Simulation summary

Within GGA-PBEsol, ClRbSe3 in R3m, no. 160 is found to have a V/N of 31.8 A^3/atom. MoN2W in Pmm2, no. 25 was studied in r²SCAN, where its V/N equals 10.1 A^3/atom. In the lab, GaAs (F-43m) shows a volume of 22.59 Å³/atom (diffraction). Within r2SCAN+D3(BJ), zinc-blende GaAs in F-43m is found to have a V/N of 22.6 A^3/atom. In experiments on IrO2 (P42/mnm), the volume is 10.68 Å³/atom (diffraction). Within GGA-PBEsol, IrO2 in P42/mnm is found to have a V/N of 10.5 A^3/atom. BMg2Ni3 in R-3m, no. 166 was studied in GGA-PBE, where its V/N equals 11.8 A^3/atom. Within PET-OMat-S (machine-learned potential), GeSSeSn in R3m, no. 160 (+1.5% equibiaxial strain in (0001)) is found to have a V/N of 24.9 A^3/atom. MgGeN2 in R-3m (+3% biaxial strain in the (0001) plane) was studied in PW91, where its V/N equals 10.2 A^3/atom. In experiments on B2Mo (P6/mmm), the volume is 8.36 Å³/atom (diffraction). Within GGA-PBE, AlB2-type B2Mo is found to have a V/N of 8.8 A^3/atom. CSi3 in P3m1, no. 156 was studied in GFN1-xTB (tight binding), where its V/N equals 16.3 A^3/atom. In the lab, BP (F-43m) shows a volume of 11.77 Å³/atom (diffraction). Within PBEsol+D3(BJ), rock salt BP is found to have a V/N of 9.6 A^3/atom. Al4CuRu in I422, no. 97 was studied in r²SCAN, where its V/N equals 15.1 A^3/atom. In experiments on AlH3 (Pnnm) at ambient pressure, the volume is 9.52 Å³/atom (293 K, diffraction). Within GGA-PBE, α-alane (AlH3) (under an applied pressure of 4.5 GPa) is found to have a V/N of 7.7 A^3/atom. Measurements on GaSe2Tl (I4/mcm) find a volume of 26.01 Å³/atom (diffraction). GaSe2Tl in I4/mcm, no. 140 was studied in PET-OMAD-S (machine-learned potential), where its V/N equals 25.3 A^3/atom. Experiment gives CaSi2 (P-3m1) at ambient pressure a volume of 22.25 Å³/atom (diffraction). 3R-CaSi2 (under an applied pressure of 2 GPa) was studied in GGA-PBEsol, where its V/N equals 21.3 A^3/atom. Measurements on Mg (P63/mmc) find a volume of 23.79 Å³/atom (diffraction). hcp Mg was studied in DFT-LDA, where its V/N equals 21.7 A^3/atom. C2TaZr in P4/mmm, no. 123 (1/1 superlattice) was studied in rev-vdW-DF2, where its V/N equals 11.9 A^3/atom. Al3As4Ga in P-43m, no. 215 was studied in PET-OMAD-S (machine-learned potential), where its V/N equals 22.9 A^3/atom. Within CHGNet 0.3.0 (machine-learned potential), NbW in P4/nmm (4 + 4 superlattice) is found to have a V/N of 17.2 A^3/atom. As measured, unstrained SZn (P63mc) has a volume of 19.81 Å³/atom (diffraction). Within Stillinger-Weber (force field), 2H-SZn (-0.8% equibiaxial strain in (0001)) is found to have a V/N of 19.6 A^3/atom. Within GGA-PBE, SrCd2As2 in C2/m is found to have a V/N of 26.4 A^3/atom. Experimentally, unstrained NaF (Fm-3m) has a volume of 12.44 Å³/atom (303 K, diffraction). rock-salt NaF in Fm-3m (+0.5% biaxial strain in the (001) plane) was studied in PET-MAD-S 1.6+D3(BJ) (machine-learned potential), where its V/N equals 12.0 A^3/atom. Within rSCAN, half-Heusler GePtTi is found to have a V/N of 17.5 A^3/atom. Experiment gives Al3Ta (I4/mmm) at ambient pressure a volume of 15.75 Å³/atom (293 K, diffraction). D022 Al3Ta (under an applied pressure of 3 GPa) was studied in r²SCAN, where its V/N equals 15.3 A^3/atom. In the lab, MgO (Fm-3m) shows a volume of 9.35 Å³/atom (300 K, diffraction). Within PBEsol+D3, rock salt MgO is found to have a V/N of 9.2 A^3/atom. Ca3MgGe2 in Pn-3m was studied in GGA-PBEsol, where its V/N equals 28.1 A^3/atom. ZrTiC2 in P4/mmm was studied in PET-OMAD-S (machine-learned potential), where its V/N equals 11.4 A^3/atom. GeSSe in P3m1, no. 156 was studied in PBEsol+D3, where its V/N equals 20.1 A^3/atom. cubic perovskite CsCdF3 in Pm-3m (+1% biaxial strain in the (001) plane) was studied in rSCAN, where its V/N equals 18.0 A^3/atom. RuSi in P63/mmc, no. 194 was studied in PET-OMAD-S (machine-learned potential), where its V/N equals 13.9 A^3/atom. Within DFT-LDA, TaW in Pm-3m, no. 221 is found to have a V/N of 16.1 A^3/atom. Within r²SCAN, CNbRuV in P-6m2, no. 187 is found to have a V/N of 12.6 A^3/atom. GeSi2Sn in P-4m2, no. 115 (+1% equibiaxial strain in (001)) was studied in WC, where its V/N equals 24.8 A^3/atom.